DFT results

PBEsol+SOC predicts that Fe_Mo (site 4 of 4) in orthorhombic Mo2S3Te in Pmm2 (site fraction 1/8) has a maximum local spin moment of 1.926 Bohr magnetons and a largest single-atom μ_orb (magnitude) of 0.013 Bohr magnetons.

r²SCAN predicts that a neutral N vacancy (next to 4 In and 2 Sc) in ScInN2 in C2/c (32-atom cell) has an average outward breathing displacement of the defect's nearest neighbours of -0.003 Å and a maximum host-atom displacement of 0.144 Å.

r²SCAN+D3(BJ)-ATM gives Cd_Ga (site 3 of 4) in tetragonal Ga9ZnMg2 in P4/mmm (site fraction 1/18) a D(E) averaged from about 0.4 eV below to about 0.4 eV above EF of 0.325 states/eV per atom.

HSE predicts that Sb_Te in rhombohedral Zn2Hg2Se3Te in R3m (site fraction 1/4) (remark: doubtful) has a net spin magnetic moment per cell of 0.000 Bohr magnetons and a maximum local spin moment of 0.001 Bohr magnetons.

r²SCAN gives the (110) surface of Ra2LaOsO6 in Fm-3m (12.2 Å film) (remark: not the ground state) a mean NN distance of 2.167 Å, an extent of the slab's atomic coordinates along the surface normal of 11.42 Å and a separation of the closest pair of atoms of 1.865 Å.

LDA predicts that tetragonal AgCsF3 in I4/mcm (remark: doubtful) has a volume per atom of 16 Å^3/atom. Experimentally, it has a volume of 17.94 Å³/atom (diffraction).

HSE predicts that a (010)-oriented monoclinic PdTeSe surface in P21/m (5.9 Å thin film) has a theoretical energy gap of 0.0 eV.

LDA gives rhombohedral Cr3WZr2 in R-3m (remark: doubtful: it includes the strain energy of another functional's geometry) an E_form of 0.0 eV per atom.

r²SCAN gives F_i× in trigonal AlGaInSb3 in P3m1 (36-site supercell) a theoretical occupied-unoccupied gap of 0.000 eV.

HSE06+D3(BJ) predicts that Se_S× (site 2 of 2) in trigonal Sn3TiS2Se6 in P3m1 (36-site supercell) has a theoretical largest energy gap near the Fermi level of 0.740 eV and a theoretical occupied-unoccupied gap of 0.740 eV.

GGA-PBEsol gives B_i× in hexagonal Rh6BaGe4 in P-6m2 (33-site supercell) a D(E) averaged from about 0.4 eV below to about 0.4 eV above EF of 0.384 states/eV per atom.

HISS gives Mg2MnCl6 in C2/m (remark: doubtful) a hole effective mass mh* harmonically averaged over directions of 1.248 m_e.

MACE-MPA-0+D3(BJ) (machine-learned potential) predicts that monoclinic La2SiO5 has an E_form of -3.6 eV per atom.

PBEsol+DMFT predicts that a neutral Cu interstitial in RuBr3 in P63/mcm (24-atom cell) has a long-time d-shell moment in the paramagnet (maximum over sites) of 0.211 Bohr magnetons and a maximum equal-time d-shell moment of 1.383 Bohr magnetons.

EAM (force field) gives a (001)-oriented orthorhombic MoW2 surface in Cmcm (8.9 Å thin film) a surface formation energy of 2.4 J m⁻².

r²SCAN+D3(BJ) predicts that Nb3ReSe8 in Cm has a volume per atom of 21 Å^3/atom.

r²SCAN+rVV10 predicts that the (010) surface of K2AuCoO4 in Amm2 (8.8 Å film) has a magnetic moment of 0.2 μB per atom.

r²SCAN gives a (010)-oriented orthorhombic Ni3Fe2Mn surface in Amm2 (5.2 Å thin film) a D(E) averaged from about 0.2 eV below to about 0.2 eV above EF of 0.853 states/eV per atom and a maximum local spin moment of 4.000 Bohr magnetons.

GGA-PBEsol gives cubic InTa3 in Pm-3n a D(E) averaged from about 0.4 eV below to about 0.4 eV above EF of 1.223 states/eV per atom.

BEEF-vdW predicts that Li substituting for As in Ag3AsS4 in Pmn21 (1 in 4) has a theoretical occupied-unoccupied gap of 0.000 eV.

PBEsol+SOC gives Al_Pu× in C15 Al2Pu (24-site supercell) (remark: doubtful: the moment doesn't fit the electron count, so bands are partly filled on this k-mesh) a net spin magnetic moment per cell of 5.59 Bohr magnetons, a maximum local spin moment of 4.611 Bohr magnetons and a largest single-atom μ_orb (magnitude) of 2.468 Bohr magnetons.

GGA-PBEsol predicts that tetragonal NdLa3Te4Cl4 in I4mm has a magnetic moment of 0.3 μB per atom.

r²SCAN gives Ge substituting for V in Y2V2O7 in Fd-3m (1 in 8) a D(E) averaged from about 0.4 eV below to about 0.4 eV above EF of 0.177 states/eV per atom, a near-EF spin polarization of 99.95 %, a net spin magnetic moment per cell of 7 Bohr magnetons and a maximum local spin moment of 0.893 Bohr magnetons.

MACE-MPA-0 (machine-learned potential) gives monoclinic Cu7Ni3 in C2/m a volume per atom of 12 Å^3/atom.

HSE06+D3 predicts that monoclinic Sn3ZrS7Se in Pm has an average interlayer distance d of 6.128 Å.

MACE-MPA-0 (machine-learned potential) predicts that V_O× (site 3 of 7) in monoclinic Ti6Rb2O13 in C2/m (42-atom supercell, elemental reference states) has an E_form of 4.7 eV.

rVV10 predicts that Se_Cl (site 3 of 3) in orthorhombic Zn2Cl3Br in Pmm2 (site fraction 1/12) has a net spin magnetic moment per cell of 1 Bohr magnetons and a maximum local spin moment of 0.512 Bohr magnetons.

r²SCAN gives Ge_Sr× in tetragonal SrGeN2 in I-42d (32-atom supercell, elemental reference states) an E_form of 4.6 eV.

PBEsol+DMFT predicts that Si_P× in tetragonal NiSiP2 in P-4m2 (32-site supercell) has a long-time d-shell moment in the paramagnet (maximum over sites) of 0.087 Bohr magnetons and a maximum equal-time d-shell moment of 1.021 Bohr magnetons.

HISS predicts that a 2D sheet of LaAt3 has a theoretical largest energy gap near the Fermi level of 2.910 eV and a theoretical occupied-unoccupied gap of 2.910 eV.

MACE-MPA-0+D3(BJ) (machine-learned potential) gives Zn substituting for Nb in InNbO4 in P2/c (1 in 4) an energy of substitution of 10.0 eV.

r²SCAN gives a (110)-oriented orthorhombic Ni3Cs2Te4 surface in Fmmm (5.7 Å thin film) a mean NN distance of 2.719 Å, an extent of the slab's atomic coordinates along the surface normal of 4.336 Å and a separation of the closest pair of atoms of 2.317 Å.